DFT results

Within HSE06+D3(BJ), BaSbTe₂F [C2/m] is found to have a formation energy of -1.68 eV/atom.

Within AM05, D0c Pt₃Al (remark: doubtful: it includes the strain energy of another functional's geometry) is found to have a formation energy of -0.71 eV/atom. In the lab, Pt3Al (P4/mbm) shows a formation enthalpy of -280 kJ/mol (quoted from the de Boer 1988 and Pretorius 1991 compilations).

Within optPBE-vdW, Mn₅Fe₄Ni [P4/mmm] is found to have a formation energy of 0.08 eV/atom.

UBi₂ [Pnma] was studied in DFT (PBEsol), where its formation energy equals 0.13 eV/atom. Experiment gives UBi2 (P4/nmm) a formation enthalpy of -102.5 kJ/mol (298 K).

HfZrAg8 [C2/m] was studied in PET-MAD-S 1.6 (machine-learned potential), where its formation energy equals -0.01 eV/atom.

MgZn3Se4 [Cm] was studied in PBEsol+D3(BJ) (remark: doubtful: it includes the strain energy of another functional's geometry), where its formation energy equals -0.71 eV/atom.

Within vdW-DF2, Fe₃NiSi₄ [R3] (remark: doubtful: it includes the strain energy of another functional's geometry) is found to have a formation energy of -0.04 eV/atom.

Within DFT (PBEsol), LaCr₁₂ [I4/mmm] is found to have a formation energy of 0.28 eV/atom.

Cs₂KInF₄ [Cm] was studied in AM05 (remark: doubtful: it includes the strain energy of another functional's geometry), where its formation energy equals -2.37 eV/atom.

Within r2SCAN meta-GGA, FeNi₂Co₂Pt₄ [Cm] is found to have a formation energy of -0.18 eV/atom.

Within r2SCAN meta-GGA, Pd₅In₂ [Cccm] is found to have a formation energy of -0.49 eV/atom.

HfV₅ [Cmmm] was studied in HSE06 hybrid DFT, where its formation energy equals 0.14 eV/atom.

Within WC, Pb₂Zn₃S₂Se₃ [Imm2] is found to have a formation energy of -0.50 eV/atom.

Nb₂GaSn₃ [Fdd2] was studied in HSE06 hybrid DFT, where its formation energy equals -0.15 eV/atom.

CoAg₆ [R3̄m] was studied in r2SCAN meta-GGA, where its formation energy equals 0.17 eV/atom.

Within r2SCAN meta-GGA, V₅Pt₃ [P4̄m2] is found to have a formation energy of -0.48 eV/atom.